DFT results

At the BEEF-vdW level, cubic spinel CdIn2O4 shows a unit-cell parameter a of 9.357 Å. In the lab, CdIn2O4 (Fd-3m) shows a = 9.115 Å (spinel). At the r2SCAN+rVV10 level, Cr2N in P-31m shows a volume per atom of 10.2 A^3/atom. In the lab, Cr2N (P-31m) shows a volume of 9.97 Å³/atom (diffraction). At the PBE0 level, rock-salt YbS in Fm-3m shows a compression modulus of 58 GPa. Experimentally, YbS (Fm-3m) has a bulk modulus of 74 GPa. At the RPBE level, Ba2SmInSe5 in Cmc21 shows a volume per atom of 32.9 A^3/atom. In experiments on it, the volume is 29.67 Å³/atom (153 K, diffraction).